First-principles data

r2SCAN gives EuRu2Ge2 (space group I4/mmm) an average volume per atom of 19 A^3/atom.
r2SCAN predicts that TbCuSi (space group P6_3/mmc) has an average volume per atom of 19 A^3/atom.
r2SCAN predicts that Hf2MnCo2Al5 (space group P4/mbm) has an average volume per atom of 15 A^3/atom.
r2SCAN gives Mg3Rh2Ga9 (space group Immm) an average volume per atom of 17 A^3/atom.
r2SCAN+U gives LiCr(PO4)F (space group P-1) an average volume per atom of 11 A^3/atom.
r2SCAN gives Cs2AgIrF6 (space group Fm-3m) an average volume per atom of 18 A^3/atom.
r2SCAN+rVV10 predicts that K2TiTe2S (space group C2/c) has an average volume per atom of 33 A^3/atom.
r2SCAN gives MgZrPd2Sb2 (space group I-42d) an average volume per atom of 21 A^3/atom.
r2SCAN+rVV10 predicts that Rb6H4S (space group Cmcm) has an average volume per atom of 29 A^3/atom.
r2SCAN gives Au5InBi (space group P4/mmm) an average volume per atom of 21 A^3/atom.
r2SCAN+U gives LiUCl4 (space group I41/a) an average volume per atom of 24 A^3/atom.
r2SCAN gives Co3Sn2Se2 (space group R-3m) an average volume per atom of 17 A^3/atom.
r2SCAN gives TiWP2 (space group Imm2) an average volume per atom of 15 A^3/atom.
r2SCAN+rVV10 gives Ba3Si2As4 (space group C2/c) an average volume per atom of 28 A^3/atom. Experimentally, it has a volume of 30.00 Å³/atom (diffraction).
r2SCAN+rVV10 gives Cs5CuBi2 (space group R-3m) an average volume per atom of 45 A^3/atom.
r2SCAN gives Ti2Co2BiSb (space group Pm) an average volume per atom of 17 A^3/atom.